{"formula": "Al2InBAs4", "sg": "P3m1", "xc": "PET-OMat-S (machine-learned potential)", "average volume per atom [A^3/atom]": 22.5}
{"formula": "Se", "sg": "Pmma", "case": "under biaxial strain of -0.75% in the (010) plane", "xc": "GGA-PBEsol", "average volume per atom [A^3/atom]": 21.8, "experiment": "unstrained Se (P21/c): volume 29.81 Å³/atom (299 K, diffraction)"}
{"formula": "cubic double perovskite MoFeBa2O6", "xc": "r²SCAN", "average volume per atom [A^3/atom]": 13.1, "experiment": "volume 13.13 Å³/atom (diffraction)"}
{"formula": "LiH2OI", "sg": "Cmcm", "xc": "PET-OMat-S (machine-learned potential)", "average volume per atom [A^3/atom]": 15.6}
{"formula": "SiO2", "sg": "Ima2", "case": "under biaxial strain of +1% in the (001) plane", "xc": "GGA-PBEsol", "average volume per atom [A^3/atom]": 18.6, "experiment": "unstrained SiO2 (P3221): volume 12.54 Å³/atom (diffraction)"}
{"formula": "MoTaSe4", "sg": "P2/m", "xc": "rev-vdW-DF2", "average volume per atom [A^3/atom]": 21.0}
{"formula": "antifluorite Mg2Ge", "sg": "Fm-3m", "xc": "GGA-PBEsol", "average volume per atom [A^3/atom]": 21.4}
{"formula": "Ag2Sr", "sg": "Imma", "case": "under biaxial strain of +3% in the (001) plane", "xc": "SevenNet-l3i5 (machine-learned potential)", "average volume per atom [A^3/atom]": 27.3, "experiment": "unstrained Ag2Sr (Imma): volume 25.57 Å³/atom (diffraction)"}
{"formula": "PbSnAs2", "sg": "I-42d", "xc": "GGA-PBEsol", "average volume per atom [A^3/atom]": 28.3}
{"formula": "zincblende InP", "sg": "F-43m", "xc": "GGA-PBEsol", "average volume per atom [A^3/atom]": 25.4, "experiment": "volume 25.27 Å³/atom (diffraction)"}
{"formula": "ordered In0.75Ga0.25N", "sg": "P3m1", "case": "under biaxial strain of -1% in the (0001) plane", "xc": "CHGNet 0.3.0 (machine-learned potential)", "average volume per atom [A^3/atom]": 14.8}
{"formula": "ScGe2GaS5", "sg": "P3m1", "xc": "rVV10", "average volume per atom [A^3/atom]": 20.7}
{"formula": "ordered Hf0.25Zr0.75O2", "sg": "P-4m2", "xc": "GGA-PBE", "average volume per atom [A^3/atom]": 11.5}
{"formula": "Mo2WHfN4", "sg": "P3m1", "case": "at 7.5 gigapascals", "xc": "r²SCAN", "average volume per atom [A^3/atom]": 10.2}
{"formula": "ordered Si0.5Ge0.3Sn0.2", "sg": "R3m", "xc": "GFN1-xTB (tight binding)", "average volume per atom [A^3/atom]": 24.7}
{"formula": "BiSnCu2", "sg": "P-6m2", "xc": "PET-OMat-S (machine-learned potential)", "average volume per atom [A^3/atom]": 20.6}
{"formula": "ordered Sc0.375In0.25Al0.375N", "sg": "Cm", "case": "67% unlike-species pairs, Cm ordering", "xc": "GGA-PBEsol", "average volume per atom [A^3/atom]": 10.8}
{"formula": "Si3GeSn2", "sg": "P3m1", "xc": "GGA-PBEsol", "average volume per atom [A^3/atom]": 25.2}
{"formula": "rocksalt LaS", "sg": "Fm-3m", "xc": "PET-MAD-S 1.6 (machine-learned potential)", "average volume per atom [A^3/atom]": 25.6, "experiment": "volume 25.08 Å³/atom (diffraction)"}
{"formula": "PbCsCl3", "sg": "I4/mcm", "xc": "GGA-PBEsol", "average volume per atom [A^3/atom]": 34.3, "experiment": "PbCsCl3 (Pm-3m): volume 35.22 Å³/atom (diffraction)"}
{"formula": "AlGaO3", "sg": "Cm", "case": "under biaxial strain of -2.4% in the (100) plane", "xc": "MACE-MPA-0 (machine-learned potential)", "average volume per atom [A^3/atom]": 10.1}
{"formula": "Ca3GeP", "sg": "Pm-3m", "xc": "SevenNet-0 (machine-learned potential)", "average volume per atom [A^3/atom]": 31.2}
{"formula": "cubic K2SiF6", "case": "under uniaxial strain of -1.5% in the [111] direction", "xc": "MACE-MPA-0 (machine-learned potential)", "average volume per atom [A^3/atom]": 15.9, "experiment": "unstrained K2SiF6 (Fm-3m): volume 14.47 Å³/atom (diffraction)"}
{"formula": "Co2PdPtSi4", "sg": "Pm", "xc": "MACE-MPA-0 (machine-learned potential)", "average volume per atom [A^3/atom]": 13.4}
{"formula": "wurtzite AlAs", "sg": "P6_3mc", "case": "under biaxial strain of -3% in the (0001) plane", "xc": "GFN1-xTB (tight binding)", "average volume per atom [A^3/atom]": 20.8, "experiment": "unstrained AlAs (F-43m): volume 22.67 Å³/atom (diffraction)"}
{"formula": "Fe3CrZn2O8", "sg": "R-3m", "xc": "PBE+U", "average volume per atom [A^3/atom]": 11.1}
{"formula": "CrCdSe2", "sg": "R3m", "case": "under uniaxial strain of -1% in the [11-20] direction", "xc": "GGA-PBEsol", "average volume per atom [A^3/atom]": 25.6}
{"formula": "MgAl2PbO6", "sg": "P4/mmm", "case": "at 1.5 GPa", "xc": "r²SCAN", "average volume per atom [A^3/atom]": 10.2}
{"formula": "Ni2InSb", "sg": "Pmn21", "case": "-1% uniaxial strain along [100]", "xc": "PET-OMat-S (machine-learned potential)", "average volume per atom [A^3/atom]": 17.0}
{"formula": "TiO2", "sg": "P3_121", "xc": "GGA-PBEsol", "average volume per atom [A^3/atom]": 19.7, "experiment": "TiO2 (P42/mnm): volume 10.38 Å³/atom (diffraction)"}
{"formula": "PtSn2HfSe8", "sg": "C2/m", "xc": "GGA-PBEsol", "average volume per atom [A^3/atom]": 25.1}
{"formula": "ordered W0.5Mo0.5Se2", "sg": "P-6m2", "xc": "MACE-MPA-0+D3(BJ) (machine-learned potential)", "average volume per atom [A^3/atom]": 20.5}